Simulation summary

Ti3Si3N8 in P-6; PET-OMat-S (machine-learned potential); lowest optical phonon at the zone centre (negative if imaginary): 126.0 cm⁻¹
paraelectric SbSI; r2SCAN+D3(BJ); lattice constant a: 8.643 Å; lattice constant b: 4.080 Å; lattice constant c: 10.25 Å; density: 5.159 g/cm³; mean distance to the nearest neighbour: 2.687 Å; vs lab value: a = 8.533, b = 4.104, c = 10.142 Å (powder, 300 K, synchrotron XRD, on the paper's own axes), density = 5.33 g/cm³ (308 K, X-ray)
Mo3ReS4Se4 in Pm, -1.2% biaxial strain parallel to (001); PBE+D3(BJ); volume: 18.0 Å³/atom
MgO; PBE; mean electronic relative permittivity: 3.200; vs lab value: electronic permittivity = 2.95 (rocksalt, single crystal, 295 K, infrared reflectance)